ZrTa₄C₅ (space group No. 166) (biaxially strained by -3% in the (0001) plane, cell otherwise fixed) was studied in PBE, where its density of states within about 0.2 eV of the Fermi level equals 0.268 states/eV per atom, its energy relative to the unstrained cell equals 50.44 meV/atom and its mean in-plane stress, positive in tension equals -24.82 GPa.

cubic BaZrO₃ (initial space group P4mm) was studied in PBEsol (remark: without LO-TO splitting), where its highest zone-center phonon frequency equals 502 cm-1. Measurements on it find a highest zone-centre phonon of 516 cm⁻¹ (cubic perovskite, single crystal, infrared reflectivity with Kramers-Kronig analysis).

Within rigid-ion Morse (force field), orthorhombic BaTiO₃ ((001) in-plane biaxial strain of +1.5%) (remark: doubtful) is found to have an energy relative to the unstrained cell of 6.061 meV/atom and a mean in-plane stress, positive in tension of 4.928 GPa.

Within PET-OMAD-S (machine-learned potential), PbCO₃ (space group No. 62) is found to have a volume of 14.7 Å³/atom. Measurements on it find a volume of 13.54 Å³/atom (diffraction).

β-Li₃PO₄ ((100) in-plane biaxial strain of +0.75%) was studied in PBE, where its energy relative to the unstrained cell equals 0.276 meV/atom and its mean in-plane stress, positive in tension equals 0.991 GPa.

Within r2SCAN, Zr₃N₂O₃ (space group No. 36) is found to have a formation energy of -2.90 eV/atom.

Within LDA, La₂Co₃Cu₃ (space group No. 47) ((001) in-plane biaxial strain of -1.2%) is found to have a lattice constant a of 3.571 Å, a lattice constant b of 3.819 Å, a lattice constant c of 8.425 Å, a density of 9.324 g/cm³, a mean distance to the nearest neighbour of 2.621 Å and a shortest distance from Co to its first shell of neighbours of 2.614 Å.

Within B3LYP, I-AuBr (shear strain of +3.6% between the [001] and [100] directions) is found to have a calculated smallest direct gap of 3.023 eV.

Cs₂Pb₂Br₃I₃ (space group No. 47) was studied in PBEsol, where its mean electron effective mass equals 0.15 m_e.

Within PBE, Ga3AlAs4 (space group Amm2) (-1.5% uniaxial strain along [001]) is found to have a mean electron effective mass of 0.03 m_e.

NiAl₂ (space group No. 11) was studied in EAM (force field), where its volume equals 13.3 Å³/atom.

Within PET-OMat-S (machine-learned potential), K2ZrWO6 (space group P4/mmm) is found to have a volume of 13.8 Å³/atom.